Simulation summary

half-Heusler HfPtGe, +2% biaxial strain in (110), no Poisson relaxation / DFT (PBEsol) / mean nearest-neighbour (NN) spacing: 2.670 Å / minimum first-shell distance around Hf: 2.674 Å / d_max from Hf to its first coordination shell: 2.690 Å
Al2PSb [P3m1], -1.5% biaxial strain in the (0001) plane / DFT (PBEsol) / cell length a: 4.034 Å / length of lattice vector c: 6.824 Å / theoretical density: 3.570 g/cc / mean nearest-neighbour (NN) spacing: 2.439 Å / minimum first-shell distance around Al: 2.376 Å / d_max from Al to its first coordination shell: 2.658 Å
C15 CaPd2 / DFT (PBEsol) / average volume per atom: 18 Å³ per atom
TaTiCo6 [P-6m2, hexagonal] / DFT (PBE) / electronic density of states near the Fermi level (within about 0.2 eV): 1.212 states/eV per atom
InBP2 [R3m, rhombohedral] / DFT (PBEsol) (remark: without LO-TO splitting) / highest phonon wavenumber at q = 0 (without LO–TO splitting): 719 cm⁻¹
B1 magnesium selenide / HSE06@PBE / theoretical lowest direct band-gap energy E_dir: 3.611 eV; vs experiment: MgSe (zinc blende, F-43m): band gap = 4.05 eV (300 K)
ScAl2N3 [I-4m2, tetragonal], -1% uniaxial deformation along [110] / SevenNet-0 (machine-learned potential) / strain energy per atom: 0.418 meV/atom / σ_uniaxial (tensile > 0): -1.097 GPa
zinc-blende boron phosphide [F-43m, cubic], external pressure of 20 GPa / PBE+rVV10L / average volume per atom: 11 Å³ per atom; vs experiment: BP (F-43m) at ambient pressure: volume = 11.77 Å³/atom (diffraction)
TaSiC2 [P-4m2, tetragonal] / DFT (r2SCAN) / cell length a: 3.231 Å / length of lattice vector c: 9.358 Å / theoretical density: 7.923 g/cc / mean nearest-neighbour (NN) spacing: 1.966 Å
palladium (Pd), external pressure of 6 GPa / PBE+SOC / theoretical E_gap: 0.0 eV; vs experiment: Pd (Fm-3m) at ambient pressure: band gap = 0 eV (a metal, no gap)
BeZnS2 [P-4m2] / WC (remark: doubtful: it includes the strain energy of another functional's geometry) / mixing enthalpy with respect to F-43m ZnS and F-43m BeS: 29.47 meV/atom
cubic Laves phase lanthanum dialuminide [Fd-3m, cubic] / DFT (r2SCAN) / electronic density of states near the Fermi level (within about 0.2 eV): 0.582 states/eV per atom